{"compound": "Ti5Al2C3", "space_group": "R-3m", "system": "+3% biaxial strain in the (0001) plane, other dimensions held", "method": "r2SCAN", "average DOS within approximately ±0.2 eV of the Fermi level [states/eV per atom]": 0.281}
{"compound": "InGe2TaTe8", "space_group": "Cm", "system": "+1.5% [010] uniaxial strain, lateral dimensions fixed", "method": "PBE+D3(BJ)", "mean nearest-neighbour (NN) spacing [Å]": 2.758, "min. In–1NN distance [Å]": 2.834, "maximum first-shell In–neighbour separation r_max [Å]": 2.995}
{"compound": "ScNbSe3", "space_group": "R-3", "system": "at the lattice parameters of ScNbTe3", "method": "SCAN", "calculated energy gap [eV]": 0.00}
{"compound": "HgAlGaS4", "space_group": "P2", "system": "shear strain of +3% between the [010] and [100] directions", "method": "PBEsol", "calculated smallest valence-to-conduction band gap at the same k-point [eV]": 1.827}
{"compound": "disodium acetylide", "space_group": "I4_1/acd", "system": "(001) in-plane biaxial strain of +2.25%, no out-of-plane cell relaxation", "method": "PBE", "calculated energy gap [eV]": 3.47}
{"compound": "Hf3ZrCP3", "space_group": "Amm2", "method": "PET-OMAD-S (machine-learned potential)", "softest optical mode frequency at q = 0 (negative if unstable) [cm^-1]": 82.04}
{"compound": "InGaSSe", "space_group": "P-6m2", "system": "-1% uniaxial strain along [0001]", "method": "PBE+D3(BJ)", "mean transverse normal strain [%]": 0.120}
{"compound": "nickel monoxide", "space_group": "R-3m", "system": "biaxial ε∥ = +3%, (11-20) plane", "experiment": "unstrained NiO (Fm-3m): volume = 9.12 Å³/atom (diffraction)", "method": "PET-OMat-S (machine-learned potential)", "average volume per atom [Å3/atom]": 9.8}
{"compound": "hcp Cu", "space_group": "P63/mmc", "method": "LDA+SOC", "average DOS within approximately ±0.2 eV of the Fermi level [states/eV per atom]": 0.336, "avg. Fermi velocity vF [10⁵ m/s]": 9.521}
{"compound": "orthorhombic lanthanum dititanate", "space_group": "Cmc2_1", "system": "biaxial ε∥ = +3%, (001) plane", "method": "PBEsol", "energy relative to the unstrained structure [meV per atom]": 15.56, "average of the two in-plane principal stresses (tension taken as positive) [GPa]": 6.649}
{"compound": "WRe3Te8", "space_group": "Imm2", "method": "LDA", "average volume per atom [Å3/atom]": 24.4}
{"compound": "W3HfSi5", "space_group": "Cm", "method": "TPSS", "average DOS within approximately ±0.2 eV of the Fermi level [states/eV per atom]": 0.370}
{"compound": "Sb2Se3", "space_group": "Pnma", "system": "+1.5% uniaxial strain along [010]", "experiment": "Sb2Se3 (orthorhombic, Pnma): a = 11.741, b = 3.962, c = 11.585 Å (40 K, Pnma setting, powder XRD, on the paper's own axes); unstrained Sb2Se3 (orthorhombic, Pnma): density = 5.81 g/cm³ (298 K)", "method": "PBE+D3(BJ)", "unit cell dimension a [Å]": 11.62, "unit-cell parameter b [Å]": 4.049, "unit-cell parameter c [Å]": 11.25, "crystallographic density Dx [g/cm^3]": 6.028, "mean nearest-neighbour (NN) spacing [Å]": 2.695, "min. Sb–1NN distance [Å]": 2.640}
{"compound": "CdSeMoO6", "system": "ultrathin sheet, biaxially strained in plane by -3%", "method": "WC", "me* [mₑ]": 1.29}
{"compound": "NbMoO4", "space_group": "C2/m", "system": "biaxial ε∥ = -1.2%, (010) plane", "method": "LDA", "calculated energy gap [eV]": 0.00}
{"compound": "rock-salt ZnTe", "space_group": "Fm-3m", "experiment": "ZnTe (F-43m): volume = 28.08 Å³/atom (diffraction)", "method": "PBE", "average volume per atom [Å3/atom]": 24.0}
{"compound": "Si2TiO6", "space_group": "P-3m1", "method": "PBEsol", "ΔHf [eV/atom]": -2.17}
{"compound": "RbCa4AsO3", "space_group": "P-6m2", "system": "+0.8% uniaxial deformation along [0001]", "method": "PBE", "average volume per atom [Å3/atom]": 25.2}
{"compound": "AgPAsI", "space_group": "Pmm2", "method": "PBEsol", "ΔHf [eV/atom]": 0.23}
{"compound": "SnPtS4", "system": "ultrathin sheet", "method": "PBEsol", "ionization potential (IP) [eV]": 6.13}
{"compound": "KBiHf2O6", "space_group": "C2/m", "method": "WC", "calculated energy gap [eV]": 3.04}
{"compound": "W3MoSi8", "space_group": "P2/m", "system": "-3.6% biaxial strain in the (010) plane", "method": "PBEsol", "unit cell dimension a [Å]": 4.353, "unit-cell parameter b [Å]": 4.584, "unit-cell parameter c [Å]": 7.551, "crystallographic density Dx [g/cm^3]": 9.612, "mean nearest-neighbour (NN) spacing [Å]": 2.506, "min. W–1NN distance [Å]": 2.511}
{"compound": "YZr", "space_group": "P-6m2", "method": "r2SCAN", "average volume per atom [Å3/atom]": 27.5}
{"compound": "2H-stannic sulfide", "space_group": "P-3m1", "system": "biaxial ε∥ = +0.8%, (0001) plane", "experiment": "unstrained SnS2 (hexagonal, P-3m1): band gap = 2.3 eV", "method": "GW (G0W0 from LDA)", "calculated energy gap [eV]": 1.93}
{"compound": "MgLaYO4", "space_group": "I4mm", "system": "at 6 GPa", "method": "PET-MAD-S 1.6 (machine-learned potential)", "average volume per atom [Å3/atom]": 12.2}
{"compound": "La4InSnSi4", "space_group": "P4/m", "system": "at 6 GPa", "method": "PBE", "average DOS within approximately ±0.2 eV of the Fermi level [states/eV per atom]": 0.447}
{"compound": "Sr2TiRuO6", "space_group": "I4/m", "method": "vdW-DF", "net magnetic moment μ [μB/atom]": 0.20}
{"compound": "Hf2ZrSnS8", "space_group": "I-42m", "method": "mBJ", "me* [mₑ]": 0.66}
{"compound": "ZnCr2O4", "space_group": "Fd-3m", "system": "+1.2% biaxial strain in the (001) plane", "method": "rigid-ion Morse (force field)", "remark": "not the ground state", "softest optical mode frequency at q = 0 (negative if unstable) [cm^-1]": 153.1}
{"compound": "CsCl-type SiRu", "system": "P = 3 GPa", "experiment": "SiRu (β, B2, Pm-3m) at ambient pressure: density = 8.5 g/cm³", "method": "PBEsol", "crystallographic density Dx [g/cm^3]": 8.806, "mean nearest-neighbour (NN) spacing [Å]": 2.510, "Si-site bond length averaged over the 14 nearest neighbours [Å]": 2.677}
{"compound": "ordered In0.75Al0.25N", "space_group": "P-43m", "system": "at the lattice parameters of Ga3AlN4", "method": "PBEsol", "static relative permittivity": 9.2}
{"compound": "ordered Si0.125Ge0.875", "space_group": "Pmm2", "system": "shear strain of +1.5% between the [100] and [010] directions", "method": "PBE", "softest optical mode frequency at q = 0 (negative if unstable) [cm^-1]": 72.45}